First-principles data

| formula | space group | case | theory | remark | result | measured |
|---|---|---|---|---|---|---|
| BiSbSe₄ | P1̄ | - | r2SCAN+D3(BJ) | - | effective mass of electrons 0.20 m₀ | - |
| CdCuGaHgTe₄ | I4̄ | - | PET-OMAD-S (machine-learned potential) | - | lowest zone-centre optic mode frequency (negative when imaginary) 34.60 cm-1 | - |
| Cu3Au-type Pd₃Sn | - | biaxially strained by -3% in the (001) plane | GGA-PBEsol | - | mean atomic volume 15.3 Å3/atom | unstrained Pd3Sn (Pm-3m): volume 15.61 Å³/atom (diffraction) |
| CdHg₂Te₄Zn | R3m | - | optPBE-vdW | - | density of states within about 0.2 eV of the Fermi energy 0.510 states/eV per atom | - |
| Al₃LaPd₄ | C2/m | - | r²SCAN | - | lattice parameter a 7.426 Å; unit cell dimension b 4.287 Å; c lattice constant 9.226 Å; crystal density 7.574 g/cm3; mean nearest-neighbor separation 2.619 Å; β (conventional cell) 105.5 ° | - |
| Ag3AsS4 | Pmn21 | at 1 GPa | r²SCAN | - | effective mass of electrons 0.21 m₀ | - |
| NiPt | Pmmn | - | SevenNet-l3i5 (machine-learned potential) | - | ΔE_f 0.03 eV/atom | NiPt (P4/mmm): formation enthalpy -19 kJ/mol (298 K, calorimetry) |
| Au₂Ga₂Sr | Fddd | - | optB88-vdW | doubtful: it includes the strain energy of another functional's geometry | ΔE_f -0.52 eV/atom | - |
| FeHf₂Re₃ | R3̄m | at the lattice parameters of Hf₂Mn₃Fe | r²SCAN | - | mean nearest-neighbor separation 2.605 Å; mean distance between the rhenium site and the 6 closest atoms 2.482 Å | - |
| MoTe₂ (molybdenum(IV) telluride) | P6̄m2 | external pressure of 2 GPa | r2SCAN+rVV10 | doubtful | refractive index at 589 nm 4.140 | MoTe2 (2H, P63/mmc) at ambient pressure: refractive index 3.3 (at 1550 nm, along c, spectroscopic ellipsometry) |
| CoGaGe | P4/nmm | biaxially strained by -1.2% in the (001) plane | rMS-RPBEl | - | magnetic moment per atom 0.17 μB per atom | - |
| CdLi₂MgSb₂ | P4̄m2 | - | LDA | - | effective mass of electrons 0.09 m₀ | - |
| Al₅As₃P₂ | I4̄m2 | - | mBJ | doubtful | effective mass of electrons 0.37 m₀ | - |
| Li₂SSnTe₂ | P3m1 | - | MACE-MPA-0 (machine-learned potential) | - | G_VRH 9.41 GPa; Young's modulus E in the Hill approximation 25.11 GPa; C11 36.95 GPa; C12 24.28 GPa; C13 15.91 GPa; C33 41.24 GPa | - |
| CaO₃Sb | C2/m | - | GGA-PBEsol | - | ΔE_f -2.13 eV/atom | - |
| NbGeO4 | Cmmm | +1% biaxial strain in the (001) plane | r²SCAN | - | longest Nb–X distance (X = first-shell neighbor) 2.059 Å; perpendicular strain ε_⊥ along the (001) normal -0.744 % | - |
| CoInRh₂ | I4/mmm | - | r²SCAN | doubtful: the cell isn't fully relaxed | aggregate compressional wave velocity V_P 5.098 km s⁻¹; v_t (polycrystal) 2.527 km s⁻¹; θ_D^el 344.4 K | - |
| AgCu5Sn2 | Pmm2 | - | HSE | - | calculated bandgap 0.00 eV | - |
| CaIrO₃ (calcium iridate) | P6₃22 | - | HISS | - | density of states within about 0.2 eV of the Fermi energy 0.370 states/eV per atom | - |
| F₄FeK₂O₂ | C2/m | - | GGA-PBEsol | - | calculated bandgap 0.42 eV | - |
| Co₇RuTa₄ | P2/m | biaxially strained by -1.2% in the (001) plane | GGA-PBEsol | - | mean atomic volume 12.4 Å3/atom | - |
| CoNb₄W₅ | P4/mmm | - | PET-OMat-S (machine-learned potential) | without LO-TO splitting | highest phonon wavenumber at q = 0 (without LO–TO splitting) 249 cm-1 | - |
| Al₆OS₂Se₆ | Imm2 | - | GGA-PBEsol | - | harmonic average of the effective mass of holes over crystal directions 1.567 m₀ | - |
| Bi2GaSbTe6 | Cm | - | HSE | doubtful: it includes the strain energy of another functional's geometry | energy measured from that of the Pm ordering with an unlike-pair fraction of 30% -11.12 meV atom⁻¹ | - |
| N₃Zr₄ | R3m | biaxially strained by -0.8% in the (0001) plane | GGA-PBEsol | doubtful: the average over energy may be far from the value at the Fermi level itself, and can even change the other way | density of states within about 0.2 eV of the Fermi energy 0.602 states/eV per atom | - |
| AgLi₂RbTe₂ | P4mm | - | r²SCAN | doubtful: the gap is so narrow that the bands may be inverted | effective mass of electrons 0.44 m₀ | - |
| Cr₂GaNaO₈ | C2/m | - | r²SCAN | doubtful | harmonic average of the effective mass of holes over crystal directions 2.047 m₀ | - |
| AlBiTe | Pnma | - | GGA-PBEsol | doubtful: it relaxed to a cell whose proportions differ from the given one's by over 8% | optical transition energy (median) 2.784 eV | - |
| Cl₇IMo₂O₂ | P1 | biaxially strained by -1.5% in the (100) plane | r2SCAN+rVV10 | - | lattice parameter a 6.310 Å; unit cell dimension b 6.399 Å; c lattice constant 7.816 Å; crystal density 3.518 g/cm3; mean nearest-neighbor separation 2.132 Å; d_min(O–first shell) 1.706 Å | - |
| Ta₃W₁₃ | Amm2 | external pressure of 7.5 GPa | r²SCAN | - | mean atomic volume 15.9 Å3/atom | - |
| C₁₅H₁₅N₃O₂ | P1̄ | external pressure of 3 GPa | rVV10 | - | effective mass of electrons 2.15 m₀ | - |
| MgWN2 | P63/mmc | - | LDA | doubtful | effective mass of electrons 0.65 m₀ | - |